MS2 predicts that In3P2As (#44) has a computed band gap of 0.5 eV.
Experiment gives CaTiO3 (Pnma) a volume of 11.18 Å³/atom (diffraction). MACE-MPA-0+D3(BJ) (machine-learned potential) gives cubic perovskite CaTiO3 a volume of 12 Å³/atom.
PBEsol predicts that MgInGaSnN4 (#6) has an energy of formation of -0.3 eV/atom.
BLYP predicts that the (001) surface of rock-salt YN (Fm-3m) (9.7 Å film) has an ionization energy of 2.6 eV.
rSCAN gives a two-dimensional structure of GeSb2Te4 (remark: doubtful) an electron affinity of 4.2 eV.
rSCAN gives a C_i[0] center in α-Zr (supercell size: 36 atoms, reference: pure elements) (remark: doubtful: it includes the strain energy of another functional's geometry) a defect formation energy of -1.8 eV.
PW91 predicts that the (11-20) surface of PbSnSTe (R3m) (4.4 Å film) has a computed smallest direct gap of 1.431 eV.
LAK predicts that a Pd_Pt center in fcc Pt (1/27 substitution) (remark: doubtful) has a density of states within about 0.4 eV of the Fermi level of 1.514 states/eV per atom.
EAM (force field) predicts that the (100) surface of D022 ZrAl3 (#139) (7.9 Å thin film) has a surface energy of 1.0 J/m2.
optB88-vdW gives a K dopant on a Rb site in vacancy-ordered double perovskite rubidium hexabromostannate(IV) (1 of 8 replaced) (remark: doubtful: it includes the strain energy of another functional's geometry) a substitution energy of 0.2 eV.
When BaZrO3 (Pm-3m) is measured, a = 4.193 Å (cubic perovskite). PBEsol gives cubic BaZrO3 (#221) a lattice constant a of 4.185 Å.
HSE03 gives kalsilite (KAlSiO4) (#173) a computed widest gap near the Fermi level of 6.085 eV and a computed gap between filled and empty levels of 6.085 eV.